With DFT-PBEsol, we obtain for SrMg2H6 (space group P4/mmm) (at 8 GPa) a theoretical smallest direct gap of 2.381 eV.
With SevenNet-l3i5 (machine-learned potential), we obtain for Ca2Mg3Pd (space group R-3m) a lowest optical phonon at the zone centre (negative if imaginary) of 28.29 cm⁻¹.
Calculations on TaMoN (space group P4/nmm) with DFT (r2SCAN) yield a lowest optical phonon at the zone centre (negative if imaginary) of 114.0 cm⁻¹.
With DFT-PBEsol, we obtain for Mg3Sc2O6 (space group R3m) a lowest optical phonon at the zone centre (negative if imaginary) of 78.57 cm⁻¹, a mean electronic relative permittivity of 3.703, a long-wavelength refractive index (mean over directions) of 1.924 and a birefringence (extraordinary less ordinary index) of -0.065.
With optB88-vdW, we obtain for Co2Pt3Cu (space group P4/mmm) a net moment of 0.78 μB/atom.
Calculations on Rb2AuCl (space group Cmcm) (-2.4% strain applied along the [010] axis) with hybrid DFT (HSE06) yield a theoretical smallest direct gap of 0.792 eV, an energy relative to the unstrained cell of 1.584 meV/atom and a uniaxial stress, positive in tension of -0.579 GPa.
With SevenNet-l3i5 (machine-learned potential), we obtain for Mn2W (space group C2/m) a bulk modulus of 268 GPa.
With hybrid DFT (HSE06), we obtain for InAl3As2Sb2 (space group Cm) a theoretical band gap of 1.23 eV.
With PET-OMat-S (machine-learned potential), we obtain for Mg2HgZnS4 (space group P3m1) a bulk modulus of 56 GPa.
Calculations on MgNbNi2 (space group P4/mmm) with DFT (LDA) yield a bulk modulus of 147 GPa.
Calculations on In5NP3As (space group Imm2) with DFT-PBEsol yield a volume of 23.6 Å³/atom.
With DFT (r2SCAN), we obtain for Li3PSe4 (lithium tetraselenophosphate) (space group P-43m) a hole mass (harmonic mean over directions) of 1.713 m_e.
With DFT-PBEsol, we obtain for GaAl3BP5 (space group R3m) a theoretical band gap of 0.90 eV.
With DFT-PBEsol, we obtain for ZrNi5As (space group P4/mmm) a theoretical band gap of 0.00 eV.
With OFR2, we obtain for Au2Cu3 (space group I4/mmm) (at 3 GPa) a theoretical band gap of 0.00 eV.
With hybrid DFT (HSE06), we obtain for BaCaAu2Bi2 (space group P-3m1) (remark: without LO-TO splitting) a top optical phonon of 176 cm-1.
With OFR2, we obtain for Be3CdZn2Se6 (space group P3m1) a mean electron mass of 0.19 m_e.
With hybrid DFT (HSE06), we obtain for NbMoN (space group P4/nmm) ((001)-plane biaxial strain: +2%) a density of states within about 0.2 eV of the Fermi level of 0.288 states/eV per atom, an energy relative to the unstrained cell of 20.04 meV/atom and a mean in-plane stress, positive in tension of 13.04 GPa.
Calculations on Cd2Hg5Te7 (space group R3m) with DFT (r2SCAN) yield a volume of 35.4 Å³/atom.
Calculations on YAgSn2S4 (space group P2/m) (-1% strain applied along the [001] axis) with DFT (r2SCAN) yield a lowest optical phonon at the zone centre (negative if imaginary) of -47.62 cm⁻¹.
Calculations on CaCrO4 (calcium chromate(VI)) (space group I41/amd) (P = 5 GPa) with DFT-PBEsol yield a theoretical smallest direct gap of 2.188 eV.
Calculations on CaSc2PdPt (space group Cmcm) with PET-MAD-S 1.6 (machine-learned potential) yield a volume of 22.6 Å³/atom.
Calculations on ZrNbGe (space group P4/nmm) with vdW-DF2 yield a density of states within about 0.4 eV of the Fermi level of 0.564 states/eV per atom.
Calculations on Hg6SeSTe4 (space group C2) with hybrid DFT (HSE06) yield a lattice constant a of 21.38 Å, a lattice constant b of 4.825 Å, a lattice constant c of 7.862 Å, a density of 7.856 g/cm³, a mean distance to the nearest neighbour of 2.558 Å and a β of the conventional cell of 108.0 °.
Calculations on CoMnO3 (space group R-3) with optPBE-vdW yield a density of states within about 0.2 eV of the Fermi level of 0.594 states/eV per atom and a largest spin moment on one atom of 2.597 μB.
Calculations on In2S3 (indium sulphide) (space group C2/m) with PET-OMat-S+D3(BJ) (machine-learned potential) yield a volume of 22.8 Å³/atom. Experimentally, In2S3 (R-3c) has a volume of 21.83 Å³/atom (diffraction).
Calculations on In2Ga3NAs4 (space group R3m) with PET-MAD-S 1.6 (machine-learned potential) yield a shear modulus (Hill average) of 37.26 GPa, a Young's modulus (Hill average) of 94.64 GPa, an elastic constant C11 of 122.9 GPa, an elastic constant C12 of 41.77 GPa, an elastic constant C13 of 35.37 GPa and an elastic constant C33 of 147.5 GPa.
With DFT (r2SCAN), we obtain for Na2HgTe2 (space group P21/m) (at the lattice parameters of In2HgTe2) a lowest optical phonon at the zone centre (negative if imaginary) of -118.1 cm⁻¹.
Calculations on VW7 (space group P4/mmm) with PET-OMAD-S (machine-learned potential) (remark: without LO-TO splitting) yield a top optical phonon of 267 cm-1.
With DD-PBE0, we obtain for Cu2SiS3 (space group Imm2) (under biaxial strain of -2.25% in the (010) plane, other dimensions fixed) a theoretical band gap of 1.24 eV. In the lab, unstrained Cu2SiS3 (phase not stated) shows a band gap of 2.56 eV.
With optB86b-vdW, we obtain for Zn3STe2 (space group Cc) a mean electron mass of 0.10 m_e.
With DFT-PBEsol, we obtain for MgPb3Ga4O10 (space group P1) a lowest optical phonon at the zone centre (negative if imaginary) of 43.66 cm⁻¹, a mean electronic relative permittivity of 4.685 and a long-wavelength refractive index (mean over directions) of 2.164.